Computed values

[DFT-r2SCAN] KCuO (space group I4/mmm): average volume per atom = 19.5 Å^3/atom [observed: volume 19.82 Å³/atom (diffraction)]
[OFR2] RbMoSeO6 (space group P312): DOS within ~0.2 eV of E_F = 0.194 states/eV per atom